DFT results

Q: What does r²SCAN give for C2 Ge1 Si5 (#156)?
A: The V/N is 15.1 Å3/atom.

Task: estimate the HSE06 result for Al1 Ca1 Mg1 (#129) (at 2 GPa).
Answer: calculated band gap 0.00 eV

Task: estimate the r²SCAN result for MgC2 (P42/mnm).
Answer: unit-cell edge length a 3.936 Å, length of lattice vector c 4.934 Å, ρ 2.099 g/cm³, mean nearest-neighbor separation 1.550 Å and average distance d_avg from Mg to the 2 nearest atoms 2.161 Å
As measured, it has a = 3.934, c = 5.021 Å (powder, diffraction) and a density of 2.07 g/cm³ (tetragonal).

Task: estimate the SCAN result for C2 In1 Sn1 Ti4 (#187).
Answer: E_f -0.85 eV/atom

Task: estimate the HSE06 result for Fe3 Pb1 Sn2 (#191) (remark: not the ground state; doubtful).
Answer: E_f 0.08 eV/atom

Q: What does LDA give for stibnite antimony(III) sulfide (#62) (under biaxial strain of +4.5% in the (001) plane) (remark: without LO-TO splitting)?
A: The highest Γ-point phonon frequency is 314 cm-1.

Q: What does SCAN give for N5 Ti2 W3 (#187)?
A: The calculated band gap is 0.00 eV.

Q: What does r²SCAN give for Ba1 O6 Rh2 (#162) (remark: without LO-TO splitting)?
A: The highest Γ-point phonon frequency is 672 cm-1.